Calculated properties

PET-OMat-S (machine-learned potential) gives Sc₂Mo₂C₃ (C2/m, No. 12) a volume of 13 Å³/atom. HSE06 hybrid DFT gives a (100)-oriented Sr₂MgRhO₆ surface (I4/m, No. 87) (11.0 Å thick film) (remark: not the ground state) a largest spin moment on one atom of 1.222 μB. PET-OMAD-S (machine-learned potential) predicts that Ag₂Zn₂InGaS₆ (P1, No. 1) has a transverse speed of sound in a polycrystal of 2.179 km/s and an elastic Debye temperature of 263.3 K. MACE-MPA-0 (machine-learned potential) gives Ba₂PdO₃ (Immm, No. 71) a volume of 18 Å³/atom. In experiments on it, the volume is 17.39 Å³/atom (diffraction). SevenNet-l3i5 (machine-learned potential) predicts that the Li_Cu defect in L12 Cu₃Zn (1-in-24 replacement) has a substitution energy of -0.3 eV. DFT (PBEsol) gives the V_Sb⁰ defect in InGaAl₂Sb₄ (P4̄2m, No. 111) (supercell size: 32 atoms) a density of states within about 0.4 eV of the Fermi level of 0.385 states/eV per atom. RPA@r²SCAN gives BeGaSiN3 (Cc) a formation energy of -1.1 eV/atom. HSE06 hybrid DFT predicts that a (0001)-oriented VSn₂ surface (P6₂22, No. 180) (9.7 Å thick film) has a density of states within about 0.2 eV of the Fermi level of 0.369 states/eV per atom, a spin polarisation near the Fermi level of -50.83 % and a largest spin moment on one atom of 2.727 μB. HSE12 gives CaIn2As2O7 (R32) an elastic constant C13 of 29.90 GPa, an elastic constant C33 of 60.44 GPa, an elastic constant C44 of 7.82 GPa and a Poisson's ratio (Hill average) of 0.386. DFT (PBEsol) gives a (010)-oriented SrCuBiS₃ surface (P2₁/m, No. 11) (5.9 Å thick film) an electron affinity of 3.6 eV. HSE06 hybrid DFT gives Au₄Ag₅In (C2/m, No. 12) (remark: doubtful) a density of states within about 0.2 eV of the Fermi level of 0.208 states/eV per atom. r²SCAN0 gives the Ge_As defect in CsKAs₂P (Fmmm, No. 69) (1-in-12 replacement) a calculated widest gap near the Fermi level of 1.133 eV, a calculated gap between filled and empty levels of 1.133 eV, a net spin moment of the cell of 1 μB and a largest spin moment on one atom of 0.183 μB. vdW-DF-cx gives Ag₂Cu (P3̄m1, No. 164) a density of states within about 0.4 eV of the Fermi level of 0.275 states/eV per atom. DFT (PBEsol) gives a (100)-oriented D1a MoNi₄ surface (8.5 Å thick film) a density of states within about 0.2 eV of the Fermi level of 1.047 states/eV per atom. DFT (PBEsol) gives the V_Sc⁰ defect (next to 2 Ag and 6 Al) in Sc₄AgAl₃ (Pmmm, No. 47) (relative to the pure elements, supercell of 32 atoms) a formation energy of 1.5 eV. r2SCAN meta-GGA predicts that the Ti_Ta defect in Ta₂Mn₃Ge (R3̄m, No. 166) (1-in-8 replacement) (remark: doubtful) has a lattice constant a of 4.926 Å, a lattice constant c of 11.96 Å, a mean distance from the doped site to its 16 nearest neighbours of 2.910 Å and a change in volume per atom of 0.443 %.